Computed values

Na2Se2S in Cmc2_1, orthorhombic / DFT-r2SCAN / mean atomic volume 23.9 Å^3/atom
NiPt2Fe3 in C2/m / DFT-PBE / mean atomic volume 13.3 Å^3/atom
KNi2S2 in I4/mmm, tetragonal / DFT-PBE / mean atomic volume 18.4 Å^3/atom [experimental value: volume = 18.44 Å³/atom (diffraction)]
PbSn3O4 in Pmm2, orthorhombic / PBE+D3(BJ) / mean atomic volume 18.1 Å^3/atom
NbV3O10 in Pm, monoclinic / DFT-r2SCAN / mean atomic volume 14.4 Å^3/atom
TlF3 in R-3c, rhombohedral / MACE-MPA-0 (machine-learned potential) / mean atomic volume 17.5 Å^3/atom [experimental value: TlF3 (Pnma): volume = 12.25 Å³/atom (diffraction)]
Pd3Pt2NiGe3 in Pm / DFT-r2SCAN / mean atomic volume 14.7 Å^3/atom
In2GaAlSb3As in Cm, monoclinic / DFT-PBE / mean atomic volume 31.5 Å^3/atom
CaMgO2 in P4/mmm / MACE-MPA-0 (machine-learned potential) / mean atomic volume 12.1 Å^3/atom
VSiC2 in P3m1, trigonal / PET-OMat-S (machine-learned potential) / mean atomic volume 11.1 Å^3/atom
Cu2InAlO4 in R-3m, rhombohedral / DFT-PBEsol / mean atomic volume 11.7 Å^3/atom
TaWMoS6 in Cm / r²SCAN+D3(BJ) / mean atomic volume 18.3 Å^3/atom
Lu4Al3GaO12 in R3, rhombohedral / MACE-MPA-0 (machine-learned potential) / mean atomic volume 11.3 Å^3/atom
calcite CaCO3 in R-3c, rhombohedral / r²SCAN+rVV10 / mean atomic volume 12.2 Å^3/atom [experimental value: volume = 12.27 Å³/atom (diffraction)]
Ti3Ag in Pm-3m, cubic / SevenNet-l3i5 (machine-learned potential) / mean atomic volume 17.2 Å^3/atom [experimental value: Ti3Ag (P4/mmm): volume = 17.31 Å³/atom (diffraction)]
lonsdaleite Ge / GFN1-xTB (tight binding) / mean atomic volume 24.3 Å^3/atom [experimental value: Ge (Fd-3m): volume = 22.64 Å³/atom (298 K, diffraction)]
KAgAlF5 in Pmmm, orthorhombic / DFT-PBE / mean atomic volume 15.8 Å^3/atom
AlInO3 in R3c, rhombohedral / SevenNet-0 (machine-learned potential) / mean atomic volume 10.6 Å^3/atom
NaLi3C2O6 in C2/m, monoclinic / DFT-PBEsol / mean atomic volume 10.3 Å^3/atom
TiVSi4 in Amm2, orthorhombic / DFT-r2SCAN / mean atomic volume 13.5 Å^3/atom
InPb4Te5 in I4/mmm, tetragonal / DFT-PBEsol / mean atomic volume 32.7 Å^3/atom
PbB2C2 in I4/mcm / SevenNet-0 (machine-learned potential) / mean atomic volume 12.7 Å^3/atom
SnSeS in Imma, orthorhombic / DFT-PBEsol / mean atomic volume 24.8 Å^3/atom
ScGa3O6 in R3, rhombohedral / DFT-PBE / mean atomic volume 10.5 Å^3/atom
ZrTiO4 in I4_1/a, tetragonal / SevenNet-0 (machine-learned potential) / mean atomic volume 11.0 Å^3/atom
CoFe in Cmmm, orthorhombic / DFT-PBEsol / mean atomic volume 10.9 Å^3/atom [experimental value: CoFe (Pm-3m): volume = 11.66 Å³/atom (diffraction)]
IrPtSi2 in Pmc21 / PET-OMat-S (machine-learned potential) / mean atomic volume 14.9 Å^3/atom
MgHgSeTe in Cm, monoclinic / PET-OMat-S (machine-learned potential) / mean atomic volume 31.9 Å^3/atom
Cs2Pd3Se4 in Fmmm, orthorhombic / rev-vdW-DF2 / mean atomic volume 29.1 Å^3/atom
Cd3Pr in Fm-3m, cubic / DFT-PBE (remark: not the ground state) / mean atomic volume 24.9 Å^3/atom
In4P3As in I2_12_12_1, orthorhombic / GFN1-xTB (tight binding) / mean atomic volume 26.9 Å^3/atom
Cd3TeSe2 in Cmc2_1, orthorhombic / MACE-MPA-0 (machine-learned potential) / mean atomic volume 32.3 Å^3/atom